r2SCAN gives BaYF₅ (C2/c, No. 15) a magnetic moment per atom of 0.0 Bohr magnetons per atom.
r2SCAN predicts that a Fe₃Pd₄Cu(102) slab (P4/mmm, No. 123) has an E_vac − E_F of 4.4 eV.
r2SCAN predicts that Lu₃Os₄Si₁₃ (Pm-3n, No. 223) has a computed band gap of 0.0 eV.
QSGW with the vertex gives half-Heusler ScAuSn (F-43m) a quasiparticle band gap from QSGW including vertex corrections of 0.21 eV and an E_g^dir (QSGW + vertex) of 1.62 eV.
HSE06 gives CaAl₂Se₂S₂ (Ama2, No. 40) a computed minimum direct band gap of 4.23 eV and a computed electronic band gap E_g with SOC included of 4.03 eV.
HSE06 predicts that LiAgF₂ (R-3m, No. 166) has a computed band gap of 3.3 eV.
r2SCAN predicts that Ti2NbMo2 (R-3m) (remark: the magnetic order is undecided) has a magnetic moment per atom of 0.1 Bohr magnetons per atom.
r2SCAN predicts that Nb₃Se₄ (P6₃/m, No. 176) has a magnetic moment per atom of 0.0 Bohr magnetons per atom.
r2SCAN+rVV10 predicts that Y₂NICl₂ (C2/m, No. 12) has an E_f of -2.2 eV/atom.
r2SCAN+rVV10 predicts that MgGa₂GeN₄ (I-42m, No. 121) has a computed band gap of 2.6 eV.
r2SCAN gives RbAlO2 (Fd-3m) an E_f of -2.8 eV/atom.
r2SCAN gives the (311) surface of CuAlCr4S8 (F-43m) a surface formation energy of 0.8 J/m^2.
r2SCAN predicts that Fe₂Co₂Ge (R-3m, No. 166) has a theoretical density of 8.73 g/cc, an energy above the lowest-energy combination of other phases of 11 meV/atom, an atomisation energy per atom of 4.70 eV/atom and a DOS at E_F of 0.28 per eV per atom.
HSE06 gives AlGeTe₃ (P-31m, No. 162) a computed band gap of 1.7 eV.
QSGW gives K₃TeCl (P2₁/m, No. 11) a lowest direct quasiparticle bandgap at the QSGW level of 4.25 eV.
r2SCAN gives BaMgH₄ (Cmcm, No. 63) an average volume per atom of 13 Å^3/atom.
r2SCAN+rVV10 predicts that NaTeF₅ (Pnma, No. 62) has a theoretical density of 3.97 g/cc, an energy above the lowest-energy combination of other phases of -40 meV/atom and an atomisation energy per atom of 3.70 eV/atom.
r2SCAN+U predicts that MgVO₃ (Cmcm, No. 63) has an E_f of -2.7 eV/atom.
r2SCAN gives Ti₆PtIn (Pm-3, No. 200) a computed band gap of 0.0 eV.
r2SCAN predicts that Cr₂Th₃N₆ (I4/mmm, No. 139) has a maximum atomic magnetic moment μ_max of 1.74 μB, a magnetic polarization J of 0.00 T, a modulus of the electron spin polarization P(E_F) of 0.00 % and an energy of the lowest non-ferromagnetic order relative to the ferromagnetic state of -98 meV per magnetic atom.
Measurements on HfGeTe4 (Cmc21) find an optical gap of 0.6 eV (assuming an indirect gap, at room temperature, from a Tauc plot of absorption). HSE06 gives HfGeTe₄ (Cmc2₁, No. 36) a computed band gap of 0.7 eV.
r2SCAN predicts that a Hf₆RuSb₂(11-20) slab (P-62m, No. 189) has a surface formation energy of 1.6 J/m^2.
r2SCAN predicts that Bi₃AlSb₂O₁₁ (Pc, No. 7) has an average volume per atom of 12 Å^3/atom.
In experiments on Ca2SiO4 (Pnma), the density is 2.94 g/cm³ (γ, olivine type). derived from the RPA on the volume (on r2SCAN's orbitals) gives gamma-Ca2SiO4 (Pnma) a ρ_RPA of 2.968 g/cc.
Experimentally, MgTe (phase not stated) has a cohesive energy of 2.86 eV per atom (heats of formation). diffusion Monte Carlo on cohesion (with LDA's fixed nodes) predicts that MgTe (F-43m, No. 216) has a DMC cohesive energy of 3.09 eV/atom.
rev-vdW-DF2 predicts that TeBr (C2/m, No. 12) has an E_f of -0.2 eV/atom.
r2SCAN predicts that Ge₂Te₃ (P-31m, No. 162) has a bulk modulus B_0 of 10 GPa.
diffusion Monte Carlo on cohesion (with LDA's fixed nodes, against r2SCAN+rVV10) gives urea (CH₄ON₂) a DMC correction to the cohesive energy of -0.03 eV/atom.
r2SCAN predicts that FeRh6B3 (Cmc21) has a bulk modulus B_0 of 234 GPa.
r2SCAN gives Zr₂MnFe₃ (P6₃/mmc, No. 194) a shear modulus of elasticity of 79 GPa and a modulus of elasticity of 196 GPa.